With HISS, we obtain for CdRhNiTl [F-43m] a density of states within about 0.2 eV of the Fermi energy of 0.447 states/eV per atom, a mean magnitude of the group velocity on the Fermi surface of 6.197 10⁵ m/s, a c11 of 106.8 GPa, a c12 of 164.5 GPa and a c44 of 71.75 GPa.

With DFT-HSE06, we obtain for As3SSc4 [Cmmm] a density of states within about 0.4 eV of the Fermi energy of 0.210 states/eV per atom.

With DFT-r2SCAN, we obtain for BrCl5K3Lu [P1] (keeping the Rb3LuBrCl5 lattice) (remark: without LO-TO splitting) a top zone-centre optical mode of 254 cm^-1.

With r²SCAN+rVV10, we obtain for 1T-hafnium disulfide [P-3m1] a mean atomic volume of 22.4 Å³/atom.

Calculations on Cs2Na2Te4Ti [C222] with DFT-PBEsol (remark: doubtful) yield an average high-frequency dielectric constant of 4.731 and a n∞ (orientational average) of 2.175.

Calculations on strontium bromide (SrBr2) [Pnma] with DD-RSH-CAM yield a theoretical band gap Eg of 7.31 eV.

Experiment gives SbNS2Cl6 (Immm) at ambient pressure a volume of 26.22 Å³/atom (diffraction). With HSE06+D3, we obtain for SbNS2Cl6 [Immm] (at 0.5 GPa) a mean atomic volume of 26.1 Å³/atom.

With BEEF-vdW, we obtain for SbZr3 [Pm-3m] a density of states within about 0.2 eV of the Fermi energy of 1.393 states/eV per atom, a mean magnitude of the group velocity on the Fermi surface of 3.080 10⁵ m/s, an unscreened plasma energy averaged over polarisation directions of 4.614 eV and a ρ × λ (directional average) of 8.915 10⁻¹⁶ Ω m².

With DFT-r2SCAN, we obtain for HKNaSb [P3m1] a hole eff. mass (directional harmonic avg.) of 0.710 m_0.

Calculations on Ga2NP [P3m1] with DFT-PBEsol (remark: doubtful) yield a resistivity ρ at 300 K of 53.1 μΩ-cm.

With DFT-PBEsol, we obtain for Co2Si2Y [I4/mmm] (keeping the CaCo2Si2 lattice) a density of states within about 0.2 eV of the Fermi energy of 0.553 states/eV per atom.

Experiment gives CdGeP2 (chalcopyrite, I-42d) a band gap of 1.72 eV (298 K, direct). Calculations on cadmium germanium phosphide (CdGeP2) [P-4m2] with DFT-HSE06 yield a theoretical band gap Eg of 0.50 eV.

With r²SCAN+rVV10, we obtain for BaAu2GaGe [F222] a density of states within about 0.4 eV of the Fermi energy of 0.437 states/eV per atom.

Calculations on Au3BaGa2 [P6/mmm] (keeping the BaPd3Ga2 lattice) with DFT-HSE06 yield a theoretical band gap Eg of 0.00 eV.

Calculations on MnFeNi4 [Pmmm] with DFT-PBEsol (remark: doubtful: it relaxed to a cell whose proportions differ from the given one's by over 8%) yield a net magnetic moment μ of 0.97 μB/atom.

Calculations on Cd2HgS5Zn2 [R3m] with GAM yield a hole eff. mass (directional harmonic avg.) of 0.464 m_0.

In the lab, unstrained B4V3 (Immm) shows a volume of 8.62 Å³/atom (295 K, diffraction). Calculations on B4V3 [Immm] (uniaxial [100] strain of -1%) with PET-OMat-S (machine-learned potential) yield a mean atomic volume of 8.5 Å³/atom.

Calculations on MoTa4 [R-3m] (uniaxial [11-20] strain of +2.25%) with OFR2 yield a density of states within about 0.2 eV of the Fermi energy of 1.074 states/eV per atom, a strain-induced change in total energy of 4.603 meV/atom and a uniaxial stress σ (positive in tension) of 4.016 GPa.

With DFT-PBEsol, we obtain for CaCdSi [P63/mmc] a c33 of 41.30 GPa, a c44 of 39.53 GPa, a Poisson's ratio (Voigt–Reuss–Hill average) of 0.221, a polycrystalline longitudinal sound velocity of 4.644 km/s, a transverse wave speed cT in a polycrystalline solid of 2.781 km/s and a Debye temperature from elastic constants of 324.8 K.

With TASK, we obtain for Mg2Zn4SeTe5 [P3m1] an electron effective mass m* of 0.26 m_0.

Calculations on Ag2CdSnSTe3 [Cm] (-3% uniaxial strain along [010]) with DFT-PBEsol yield a lowest Γ-point phonon frequency excluding acoustic modes (imaginary reported as negative) of 27.73 cm^-1.

Calculations on S2SeTeZn4 [I-42m] with r²SCAN+rVV10 yield a hole eff. mass (directional harmonic avg.) of 0.317 m_0.

Experiment gives LaAl3 (P63/mmc) a formation enthalpy of -176 kJ/mol (powder, direct calorimetry). Calculations on D019 lanthanum trialuminide with optB86b-vdW yield an E_form of -0.47 eV atom⁻¹.

With DFT-HSE06, we obtain for Al3B2P3Sb2 [R3m] a theoretical band gap Eg of 0.00 eV.

With DFT-r2SCAN, we obtain for Nb5Ga [P2/m] a lattice parameter along the a axis of 4.455 Å, a b-axis lattice constant of 3.442 Å, a lattice constant c of 7.189 Å, a mass density of 8.461 g/cc, an average distance from each atom to its closest neighbor of 2.801 Å and a mean bond length at the Ga site for 14-fold coordination of 3.008 Å.

Calculations on Cd2Pb4Se5Te [P-3m1] (+1.5% (0001) biaxial strain, out-of-plane dimension fixed) with DFT-PBEsol (remark: without LO-TO splitting) yield a top zone-centre optical mode of 145 cm^-1.

Calculations on Ag3BiCd2O6 [C2/m] (-3% (010) biaxial strain, out-of-plane dimension fixed) with DFT-r2SCAN yield a lowest Γ-point phonon frequency excluding acoustic modes (imaginary reported as negative) of 22.06 cm^-1.

With DFT-HSE06, we obtain for Ir2Cd3 [P-3m1] a mean atomic volume of 19.3 Å³/atom.

With DFT (LDA), we obtain for SnZr2 [I4/mcm] a density of states within about 0.2 eV of the Fermi energy of 0.531 states/eV per atom.

Calculations on CuO6Sr4Zn [C2/m] with DFT-PBEsol yield a bulk modulus B of 104 GPa.

With DFT-PBEsol, we obtain for FeGa2Si [P6_3/mmc] (-2.4% (0001) biaxial strain) (remark: without LO-TO splitting) a top zone-centre optical mode of 427 cm^-1.

With DFT-HSE06, we obtain for V5Au [Cmmm] a mean atomic volume of 13.7 Å³/atom.